Calculated properties

Mg2Zn2S3Se [P3m1]
functional: HSE06@PBE
computed widest gap near the Fermi level: 3.041 eV
computed gap between filled and empty levels: 3.041 eV

rutile (TiO₂), Nb incorporated on the Ti sublattice, on 1 of 8 sublattice sites
functional: r2SCANh
remark: doubtful: the moment doesn't fit the electron count, so bands are partly filled on this k-mesh
computed widest gap near the Fermi level: 2.740 eV
computed gap between filled and empty levels: 0.000 eV
net spin moment of the cell: 0.750 μB
largest spin moment on one atom: 0.120 μB
expt.: undoped TiO2 (rutile, P42/mnm): band gap = 3.0 eV

gamma-Ca₃P₂O₈, neutral Ca vacancy (10-fold site), simulation box of 52 atoms
functional: DFT-PBEsol
remark: doubtful: the moment doesn't fit the electron count, so bands are partly filled on this k-mesh
computed widest gap near the Fermi level: 5.611 eV
computed gap between filled and empty levels: 0.000 eV

InGa₃Al₂P₆ [R3, #146], neutral Ga-on-P antisite (site 3 of 4), simulation box of 24 atoms
functional: DFT-HSE06
remark: doubtful: the moment doesn't fit the electron count, so bands are partly filled on this k-mesh
computed widest gap near the Fermi level: 0.862 eV
computed gap between filled and empty levels: 0.000 eV
net spin moment of the cell: 1 μB
largest spin moment on one atom: 0.187 μB

Ga₂Al₂GeO₈ [C2/m, #12], N incorporated on the O sublattice (next to 2 Al), on 1 of 16 sublattice sites
functional: HSE06@PBE
remark: doubtful
computed widest gap near the Fermi level: 3.236 eV

ZnAl₂O₄ [I4₁/amd, #141], Pb incorporated on the Al sublattice, on 1 of 8 sublattice sites
functional: DFT-PBE
computed widest gap near the Fermi level: 1.509 eV
computed gap between filled and empty levels: 0.000 eV

NaH [I4/mmm], neutral O interstitial, under +1% of biaxial strain in the (001) plane, 32-atom cell
functional: rSCAN
computed widest gap near the Fermi level: 4.206 eV
computed gap between filled and empty levels: 4.206 eV

Al₃P₂As [P3m1, #156], neutral Cu at an interstitial site, simulation box of 24 atoms
functional: DFT-HSE06
remark: doubtful
computed widest gap near the Fermi level: 1.691 eV
net spin moment of the cell: 0.500 μB
largest spin moment on one atom: 0.014 μB

In₂GaAl₃N₆ [Cm, #8], neutral N vacancy (site 1 of 6), simulation box of 36 atoms
functional: DFT-PBEsol
computed widest gap near the Fermi level: 2.163 eV
computed gap between filled and empty levels: 0.000 eV

HfSnSi2O8 [I-4m2], Sc substituting for Sn, 1 in 4
functional: DFT-PBE
computed widest gap near the Fermi level: 2.787 eV
computed gap between filled and empty levels: 0.000 eV

ordered Cd₀.₅Mg₀.₅Te [P3m1, #156]
functional: r2SCAN0
computed widest gap near the Fermi level: 3.123 eV
computed gap between filled and empty levels: 3.123 eV

HgZn3S4 [P-4m2], neutral S-on-Hg antisite, under +1.2% of biaxial strain in the (001) plane (on the ordered crystal's own axes), 32-atom cell
functional: HSE06@PBE
computed widest gap near the Fermi level: 1.905 eV
computed gap between filled and empty levels: 1.905 eV

ScAlN2 [Pmn21], neutral N vacancy (next to 3 Al and 1 Sc), 32-atom cell
functional: DFT-PBE
computed widest gap near the Fermi level: 1.171 eV
computed gap between filled and empty levels: 0.000 eV

CaS [R3̄m, #166], ε_biaxial = +1.2%, strain plane (111)
functional: DFT-r2SCAN
computed widest gap near the Fermi level: 2.872 eV
computed gap between filled and empty levels: 2.872 eV
expt.: unstrained CaS (Fm-3m): band gap = 4.4 eV (indirect)

alpha-Al2O3 [R-3c]
functional: HSE06@PBE
computed widest gap near the Fermi level: 7.688 eV
computed gap between filled and empty levels: 7.688 eV
expt.: band gap = 9.0 eV

SnC [I4̄m2, #119], Ga incorporated on the Sn sublattice, biaxial ε∥ = -1.5% on (001), doping level 1/16
functional: revPBE+D3(BJ)
computed widest gap near the Fermi level: 1.310 eV
computed gap between filled and empty levels: 0.000 eV